Computed values

Formula	Space group	Case	measured	Method	Remark	Result
CsZn₄P₂As	No. 123	-	-	PET-OMat-S (machine-learned potential)	-	shear modulus (Hill average) 22.57 GPa; Young's modulus (Hill average) 56.80 GPa; elastic constant C11 97.51 GPa; elastic constant C12 9.62 GPa; elastic constant C13 20.75 GPa; elastic constant C33 60.36 GPa
BaAuZn₂Pb	No. 107	-	-	MACE-MPA-0 (machine-learned potential)	without LO-TO splitting	highest zone-center phonon frequency 149 cm-1
C₁₅H₇Cl₂N₄O₂	No. 14	-	-	rev-vdW-DF2	-	calculated smallest direct gap 0.329 eV
Ti₂Ru₂CoCuAl₂	No. 115	-	-	PBEsol	-	lowest optical phonon at the zone centre (negative if imaginary) 144.1 cm⁻¹
Sr₂TeSeV₄O₁₆	No. 12	pressure: 6 GPa	-	DD-r2SCANH	-	calculated band gap 2.4 eV
ZrSn₂PtSe₈	No. 10	-	-	vdW-DF2	-	formation energy -0.5 eV/atom
Ta8Ge	I4/mmm	-	-	r2SCAN	-	density of states within about 0.2 eV of the Fermi level 0.801 states/eV per atom
ramsdellite TiO2	Pnma	-1.2% uniaxial strain along [001]	unstrained TiO2 (Pnma): volume = 11.43 Å³/atom (diffraction)	HSE06	-	volume 11 Å³/atom
ordered Ge₀.₅Sn₀.₅Te	No. 123	sheared by +4.5% between the [001] and [110] axes	-	r2SCAN	-	reflectance at 589 nm 71.21 %; extinction coefficient at 193 nm 1.497
Ba₂WTiO₆	No. 225	-	-	PBEsol	-	formation energy -2.9 eV/atom
CaMgTi₄O₁₀	No. 38	[001] axis strained by +1%, remaining dimensions unchanged	-	r2SCAN+D3(BJ)	doubtful	mean electron effective mass 1.35 m_e
SrRu₂GeAs	No. 42	ordered I4mm structure	-	r2SCAN	-	volume 19 Å³/atom
Al₃CoNi	No. 156	lattice fixed to that of Al₃NiPt	-	HSE06	-	density of states within about 0.2 eV of the Fermi level 0.423 states/eV per atom; shear modulus (Hill average) 67.39 GPa; Young's modulus (Hill average) 162.7 GPa; elastic constant C11 176.9 GPa; elastic constant C12 50.97 GPa; elastic constant C13 45.55 GPa
TiNi2Zn	P4/mmm	-	-	BEEF-vdW	without LO-TO splitting	highest zone-center phonon frequency 273 cm-1
HHgOF	No. 31	lattice fixed to that of HCdOF	-	LDA	-	calculated band gap 0.4 eV
FeCoPI	Pmm2	-	-	r2SCAN	doubtful: it includes the strain energy of another functional's geometry	formation energy 0.1 eV/atom
CuAg₅	No. 65	biaxial ε∥ = -1.5%, (001) plane	-	PBEsol	doubtful: the k-mesh, or the interpolation on it, may be too coarse	density of states within about 0.2 eV of the Fermi level 0.276 states/eV per atom
Au₂Pb₅	No. 166	pressure: 1.5 GPa	-	r2SCAN	-	change in volume -2.639 %
AgCu₂VSe₄	No. 111	-	-	PBEsol	-	shear modulus (Hill average) 17.59 GPa; Young's modulus (Hill average) 45.18 GPa; elastic constant C11 72.42 GPa; elastic constant C12 18.63 GPa; elastic constant C13 17.30 GPa
Ir3Ge	Pm-3m	on the lattice of Ni3Ge	-	r2SCAN	-	elastic constant C44 439.2 GPa; Poisson's ratio (Hill average) 0.354; longitudinal speed of sound in a polycrystal 7.370 km/s; transverse speed of sound in a polycrystal 3.504 km/s; elastic Debye temperature 527.4 K
GaBN₂	No. 115	uniaxial [110] strain of +1%	-	B1WC	-	calculated smallest direct gap 4.753 eV
ordered Hg₀.₂Mg₀.₈S₀.₆Se₀.₄	No. 44	-	-	PET-MAD-S 1.6 (machine-learned potential)	-	volume 25 Å³/atom
Mg2Ni2Si3	C2/m	at 4 GPa	-	WC	-	density of states within about 0.2 eV of the Fermi level 0.287 states/eV per atom
ordered Hf₀.₅Ti₀.₅VPd₆	No. 139	-	-	r2SCAN	-	calculated band gap 0.0 eV